DFT results

Compound  Space group  Case  Theory  Remark  Result  experiment
HfTiTa2Se2Te6  P1  -  rVV10  -  volume 27.7 Å³ per atom  -
Rb<sub>3</sub>TaTe<sub>4</sub>  I-43m  -  BEEF-vdW  -  C11 22.38 GPa; C12 3.74 GPa; C44 -2.57 GPa  -
CeIn<sub>2</sub>Pd  Cmcm  -  SevenNet-l3i5 (machine-learned potential)  -  volume 23.4 Å³ per atom  -
VHf3S4Te4  P3m1  +3.6% shear strain between [11-20] and [0001]  r²SCAN+rVV10  doubtful: the cells may differ in a second way, such as a distortion that only some of them made, so their differences needn't come from the stated change  density of states within about 0.4 eV of the Fermi energy 0.308 states/eV per atom; spin polarisation in the vicinity of the Fermi level 34.62 %; maximum spin magnetic moment on a single atom 1.622 μ_B; ΔE vs. the undeformed cell -0.349 meV per atom  -
BrIn  Fm-3m  -  PET-MAD-S 1.6 (machine-learned potential)  -  volume 36.0 Å³ per atom  BrIn (Cmcm): volume 32.67 Å³/atom (diffraction)
InNTi<sub>2</sub> MAX phase  -  -1.5% biaxial strain in the (0001) plane  TPSS  -  density of states within about 0.2 eV of the Fermi energy 0.466 states/eV per atom  -
Ir<sub>6</sub>NiRh<sub>4</sub>Ru  P-1  -  DFT (PBEsol)  -  density of states within about 0.4 eV of the Fermi energy 1.131 states/eV per atom  -
1T-S<sub>2</sub>Ta  -  -  LDA+SOC  -  computed band gap 0.00 eV  -
C<sub>2</sub>N<sub>3</sub>Ti<sub>4</sub>W  R3m  -  r²SCAN-L  -  computed band gap 0.00 eV  -
BaO<sub>6</sub>Sn<sub>2</sub>Ti  P4mm  -  OFR2  doubtful: it relaxed to a cell whose proportions differ from the given one's by over 8%  formation energy -2.31 eV atom⁻¹  -
O<sub>3</sub>PbZn  R32  -  r²SCAN+rVV10  -  formation energy -1.26 eV atom⁻¹  -
Bi<sub>2</sub>PdZr<sub>6</sub>  P-62m  -  DFT (PBEsol)  -  volume 22.1 Å³ per atom  -
Co<sub>6</sub>NiTi<sub>5</sub>  Immm  at 3 GPa  DFT (r2SCAN)  -  a 3.973 Å; b 6.185 Å; cell length c 11.84 Å; ρ 7.435 g/cm^3; mean nearest-neighbour distance 2.441 Å; shortest bond length from Ni to its first coordination sphere 2.586 Å  -
Al<sub>2</sub>Au<sub>2</sub>SrZn<sub>2</sub>  R-3m  -  DFT (r2SCAN)  -  formation energy -0.41 eV atom⁻¹  -
HgMgS<sub>2</sub>  R3m  -  AM05  -  minimum optical phonon frequency ω<sub>min</sub> at the Γ point (imaginary modes negative) 49.03 cm-1  -
Hf<sub>2</sub>Mn<sub>2</sub>Si<sub>4</sub>VZr  Cm  +0.8% uniaxial strain along [010]  PET-OMAD-S (machine-learned potential)  -  ΔE vs. the undeformed cell 0.465 meV per atom; uniaxial stress (tension positive) 1.302 GPa  -
PtSe<sub>3</sub>TaTe  Cm  -1% biaxial strain in the (100) plane  rev-vdW-DF2  -  volume 23.3 Å³ per atom  -
Mg4Hg2SeTe5  Cm  -  DFT (r2SCAN)  -  computed E<sub>g</sub>^dir 1.142 eV  -
Ni<sub>8</sub>Zn  I4/mmm  -  SCAN+rVV10  doubtful: it includes the strain energy of another functional's geometry  formation energy -0.03 eV atom⁻¹  -
PbSrPBr  R3m  -  DFT (r2SCAN)  -  CBM effective mass 0.27 m₀  -
Ge<sub>2</sub>Hf<sub>3</sub>  P4/mbm  -3.6% biaxial strain in the (001) plane, other dimensions held  DFT (r2SCAN)  -  density of states within about 0.2 eV of the Fermi energy 0.573 states/eV per atom; ΔE vs. the undeformed cell 59.08 meV per atom; mean in-plane stress (negative in compression) -15.22 GPa  -
Mn<sub>3</sub>Nb<sub>2</sub>Ti  P4/mmm  -  MS1  -  density of states within about 0.2 eV of the Fermi energy 0.467 states/eV per atom; maximum spin magnetic moment on a single atom 0.001 μ_B  -
Cd5ZnS4Te2  P3m1  -  Stillinger-Weber (force field)  without LO-TO splitting  highest optical phonon frequency at Γ 437 cm-1  -
Te  Pm-3m  -  HISS  -  bulk modulus 62 GPa  Te (P3121): bulk modulus 23 GPa (298 K)
AlCo<sub>6</sub>Ni  P4/mmm  -  DFT (r2SCAN)  -  density of states within about 0.2 eV of the Fermi energy 0.799 states/eV per atom; spin polarisation in the vicinity of the Fermi level -68.88 %; maximum spin magnetic moment on a single atom 2.027 μ_B; orbital magnetic moment of the most magnetic element 0.073 μ_B  -
PbSe<sub>3</sub>Zr  Pnma  -  DFT (r2SCAN)  -  ρ 6.339 g/cm^3; mean nearest-neighbour distance 2.713 Å; a 9.687 Å; b 3.943 Å; cell length c 14.69 Å; ⟨d<sub>NN</sub>⟩ (Pb site, 8-fold coordination) 3.378 Å  -
AlMoW<sub>6</sub>  R-3m  -  PET-OMat-S (machine-learned potential)  -  Hill-averaged shear modulus G<sub>H</sub> 106.6 GPa; E<sub>Hill</sub> 281.6 GPa; C11 421.5 GPa; C12 195.8 GPa; C13 169.0 GPa; C33 443.8 GPa  -
Ga<sub>6</sub>InP<sub>4</sub>Sb<sub>3</sub>  Cm  -  hybrid DFT (HSE06)  -  computed band gap 0.77 eV  -
Ag<sub>2</sub>Cd<sub>3</sub>Y<sub>2</sub>  C2/m  on the lattice of Y2Ag2Al3  hybrid DFT (HSE06)  -  density of states within about 0.2 eV of the Fermi energy 0.567 states/eV per atom  -
Ni<sub>2</sub>SSe  P-4m2  -  DFT (PBEsol)  -  computed band gap 0.00 eV  -
N<sub>3</sub>TiVZr  P3m1  +2.4% biaxial strain in the (0001) plane  DFT (r2SCAN)  doubtful  shortest bond length from N to its first coordination sphere 2.117 Å  -
Br<sub>6</sub>CrCs<sub>2</sub>In  Fm-3m  -  PET-OMat-S (machine-learned potential)  not the ground state; without LO-TO splitting  highest optical phonon frequency at Γ 223 cm-1  -